cubic HfO2 [Fm-3m] (at 6 GPa) was studied in GGA-PBE, where its calculated band gap equals 3.95 eV. As measured, HfO2 (phase not stated) at ambient pressure has a band gap of 5.78 eV. Within GLLB-SC, cuprite (red copper oxide) ((110) plane strained biaxially by +2.4%) is found to have a calculated band gap of 0.85 eV. Experimentally, unstrained Cu2O (Pn-3m) has a band gap of 2.1 eV (direct). magnesium silicon nitride [P3m1, No. 156] was studied in GW (G0W0@LDA), where its calculated band gap equals 2.92 eV. Experiment gives MgSiN2 (wurtzite-type superstructure, orthorhombic, Pna21) a band gap of 5.6 eV (powder, X-ray absorption and emission spectroscopy). LiAuPbN$_{2}$ (lithium gold lead nitride) [P-4m2, No. 115] was studied in HSE, where its calculated band gap equals 0.00 eV.